First-principles data

Crystal	Space group	Case	Theory	Remark	Result	expt.
Ti₂CuAl intermetallic	Pmmm	ε_biax = +1.5% in the (001) plane	EAM (force field)	doubtful: it relaxed to a cell whose proportions differ from the given one's by over 8%	energy relative to the unstrained cell 2.874 meV/atom; mean in-plane stress, positive in tension 1.929 GPa	-
HfIrNiSi₂ (hafnium iridium nickel silicide)	Cccm	-	GGA-PBEsol	-	formation energy -0.8 eV/atom	-
TaMnAl₂ intermetallic	P4/mmm	keeping the VMnAl₂ lattice	GGA-PBEsol	-	bulk modulus 198 GPa	-
Co₆PdNi₅ intermetallic	Immm	-	r²SCAN	-	volume 11 Å³/atom	-
Cs₂TlInCl₆ (cesium thallium indium chloride)	P4/mmm	-	LAK	-	density of states within about 0.2 eV of the Fermi level 0.133 states/eV per atom	-
SrPt₄Sn intermetallic	F4̄3m	-	GGA-PBEsol	-	bulk modulus 158 GPa	-
Zr₃O (zirconium oxide)	P3̄1c	keeping the Ti₃O lattice	r²SCAN	-	calculated band gap 0.0 eV	-
TiCu₂Al intermetallic	P6₃/mmc	-	EAM (force field)	-	bulk modulus 78 GPa	-
ScZrTaO₆ (scandium zirconium tantalum oxide)	P4₂nm	shear strain of +2.25% between the [001] and [110] directions	mBEEF	-	mean electron effective mass 1.64 m_e	-
CoAgRu₆ intermetallic	P2/m	-	PBEsol+DMFT	-	largest lasting moment of a d shell in the paramagnet 1.137 μB; largest instantaneous moment of a d shell 1.751 μB; mass enhancement of the quasiparticles 1.994	-
V₄N (vanadium nitride)	Pm3̄m	-	r2SCAN+rVV10	-	density of states within about 0.2 eV of the Fermi level 1.141 states/eV per atom	-
VIr3	Pm-3m	-	WC	-	volume 14 Å³/atom	volume = 13.85 Å³/atom (diffraction)
Ba₂Al₃GaO₈ (barium aluminum gallium oxide)	P3	-	OFR2	-	formation energy -2.9 eV/atom	-
Rb₂I₃BrF₂	I4mm	-	HSE	-	calculated band gap 2.0 eV	-
Ce₂Pt₄ZnSn₃ intermetallic	P4̄m2	ε_biax = -1.5% in the (110) plane	GGA-PBEsol	-	largest spin moment on one atom 0.693 μB; energy relative to the unstrained cell 1.363 meV/atom; mean in-plane stress, positive in tension -0.549 GPa; density of states within about 0.2 eV of the Fermi level 2.167 states/eV per atom; spin polarisation near the Fermi level 67.62 %	-
Ir8Ge	I4/mmm	+1% biaxial strain in the (110) plane	MGGAC	-	density of states within about 0.2 eV of the Fermi level 1.179 states/eV per atom	-
CoIrGe2	P21	+1.6% uniaxial strain along [001], other dimensions held	mBEEF	-	density of states within about 0.2 eV of the Fermi level 0.326 states/eV per atom	-
Ta₂Co₃Al intermetallic	P4/mmm	-	PET-OMat-S (machine-learned potential)	-	elastic constant C44 85.18 GPa; Poisson's ratio (Hill average) 0.350; longitudinal speed of sound in a polycrystal 4.899 km/s; transverse speed of sound in a polycrystal 2.355 km/s; elastic Debye temperature 332.6 K	-
Ba₂OPo	P4/nmm	-	HSE	-	calculated smallest direct gap 2.461 eV	-
Mg₂GdAu intermetallic	I4/mmm	-	WC	-	density of states within about 0.4 eV of the Fermi level 1.280 states/eV per atom; largest spin moment on one atom 7.091 μB	-
MgGeO3	P21/m	at 1 GPa	PBEsol+D3(BJ)	-	calculated smallest direct gap 3.514 eV	MgGeO3 (Pbca) at ambient pressure: optical gap = 5.68 eV (polycrystal, 295 K, diffuse reflectance)
ScInAl₂N₄ (scandium indium aluminum nitride)	P4/mmm	-	PET-MAD-S 1.6 (machine-learned potential)	-	lowest optical phonon at the zone centre (negative if imaginary) -103.8 cm⁻¹	-
tetragonal scheelite BiVO4	I41/a	-2% uniaxial strain along [001]	HSE	-	lattice constant a 5.141 Å; lattice constant c 11.40 Å; density 7.141 g/cm³; mean distance to the nearest neighbour 1.832 Å; shortest distance from O to its first shell of neighbours 1.710 Å; longest distance from O to its first shell of neighbours 1.710 Å	unstrained BiVO4 (pucherite, Pbcn): density = 6.57 g/cm³ (calculated from X-ray cell); unstrained BiVO4 (tetragonal scheelite type, I41/a): a = 5.147, c = 11.722 Å
MgYRh2Ge2	P-3m1	-	HSE	without LO-TO splitting	highest zone-center phonon frequency 339 cm-1	-
C₄S₆	P2₁/c	-	rVV10	doubtful	mean electron effective mass 1.67 m_e	-
VMo₂Si₃C₆	P3m1	-	GGA-PBEsol	doubtful: the average over energy may be far from the value at the Fermi level itself, and can even change the other way	density of states within about 0.4 eV of the Fermi level 0.447 states/eV per atom	-
TaRh₃ intermetallic	I4/mmm	-	HSEsol	-	calculated band gap 0.0 eV	-
NbNi₆Ge₆ (niobium nickel germanide)	P6/mmm	-	HSE	-	bulk modulus 180 GPa	-
BaSr₂RhO₅ (barium strontium rhodium oxide)	Immm	-	GGA-PBEsol	doubtful: the average over energy may be far from the value at the Fermi level itself, and can even change the other way	density of states within about 0.2 eV of the Fermi level 0.439 states/eV per atom	-
LiFeF₆ (lithium iron fluoride)	R3̄	-	GGA-PBEsol	-	bulk modulus 9 GPa	-
MnCo₃Fe₂Ni₂ intermetallic	P4̄m2	-	PBEsol+DMFT	not the ground state	calculated band gap 0.0 eV	-
Mg3MoN3	Cmcm	+1.6% biaxial strain in the (001) plane	r²SCAN	-	longest distance from Mg to its first shell of neighbours 2.327 Å; strain normal to the (001) plane -1.211 %	-